Simulation summary

Crystal	Space group	Case	lab value	Theory	Remark	Result
AuYSe2	P3m1	-	-	SevenNet-0 (machine-learned potential)	doubtful: it relaxed to a cell whose proportions differ from the given one's by over 8%	volume 30 Å³ per atom
CoNi4Si10	R-3m, #166	-	-	revPBE	-	density of states within about 0.4 eV of the Fermi level 0.249 states/eV per atom
layered LiCoO2	R-3m, #166	uniaxial strain ∥ [0001]: +1.5%	-	GGA-PBE	-	mean transverse strain -0.209 %
SnMoN2Br2	P-6m2	-	-	MACE-MPA-0 (machine-learned potential)	-	formation energy 0.0 eV per atom
YScTa2O8	P2, #3	-	-	HSE03	-	calculated band gap 5.5 eV
Bi3SbS6	-	sheet	-	GGA-PBEsol	-	mean distance to the nearest neighbour 2.710 Å; height between the outermost atoms 6.574 Å; lattice constant a 3.954 Å; lattice constant b 6.872 Å; mean distance from the S site to its first shell of neighbours 2.819 Å
cubic LaAlO3	-	under 9 GPa pressure	LaAlO3 (perovskite, Pm-3m) at ambient pressure: a = 3.778 Å; LaAlO3 (perovskite, R-3c) at ambient pressure: density 6.532 g/cm³ (from unit-cell volume)	DFT-LDA	-	lattice constant a 3.697 Å; density 7.029 g/cm³; mean distance to the nearest neighbour 2.002 Å; shortest distance from Al to another atom 1.848 Å
MnHfSi	P63/mmc, #194	-	-	GGA-PBEsol	doubtful	density of states within about 0.2 eV of the Fermi level 1.033 states/eV per atom
alpha-quartz SiO2	-	-	volume 12.57 Å³/atom (diffraction)	PBE+D3(BJ)	-	volume 12 Å³ per atom
Na2Mg2SiSe	Pmm2, #25	-	-	PW91	-	formation energy -0.4 eV per atom
WMoS6	P4mm	-	-	GGA-PBEsol	doubtful: it relaxed to a cell whose proportions differ from the given one's by over 8%	density of states within about 0.2 eV of the Fermi level 0.260 states/eV per atom
In2GaAlO6	R3, #146	(0001) in-plane biaxial strain of +2.4%	-	GGA-PBEsol	-	volume 11 Å³ per atom
CSi5	I-4m2, #119	sheared by +0.75% between the [100] and [001] axes	-	PBEsol+D3	-	density of states within about 0.2 eV of the Fermi level 0.058 states/eV per atom
Sr2HfSnO6	C2/m, #12	+2% (001) biaxial strain, out-of-plane dimension fixed	-	TPSS	-	calculated smallest direct gap 3.669 eV
BaPSe3	P21/c, #14	uniaxial ε_[001] = +1.6%, ε⊥ = 0	-	GGA-PBE	-	mean distance to the nearest neighbour 2.444 Å; shortest distance from P to its first shell of neighbours 2.203 Å; longest distance from P to its first shell of neighbours 2.276 Å
ordered Ga0.5Al0.5Sb	P3m1, #156	-	-	GGA-PBE	doubtful: the gap is so narrow that the bands may be crossed or inverted	calculated smallest direct gap 0.057 eV
L12 Ni3Au	-	-	-	WC	-	formation energy 0.1 eV per atom
VNbS4	Cmmm	+3% biaxial strain in the (001) plane	-	MACE-MPA-0 (machine-learned potential)	-	volume 20 Å³ per atom
MnFeGe4	I422, #97	-	-	GGA-PBE	-	magnetic moment 0.4 μB per atom
PbReO3	P63mc, #186	-	-	MACE-MPA-0 (machine-learned potential)	doubtful: it relaxed to a cell whose proportions differ from the given one's by over 8%	elastic constant C44 10.11 GPa; Poisson's ratio (Hill average) 0.355; longitudinal speed of sound in a polycrystal 2.814 km/s; transverse speed of sound in a polycrystal 1.335 km/s; elastic Debye temperature 178.7 K
Ti4Nb4C5	Cm	-	-	r²SCAN	-	calculated band gap 0.0 eV
CdHgSTe	Pmm2	-	-	r²SCAN	doubtful: the gap is so narrow that the bands may be crossed or inverted	calculated band gap 0.1 eV
Zr3TiNb2N6	Pm, #6	uniaxial strain ∥ [100]: +3%	-	PET-OMAD-S (machine-learned potential)	-	energy relative to the unstrained cell 7.895 meV/atom; uniaxial stress, positive in tension 7.481 GPa
GeSiO4	C2	+0.8% biaxial strain in the (001) plane	-	DFT-LDA	-	electron effective mass 1.06 electron masses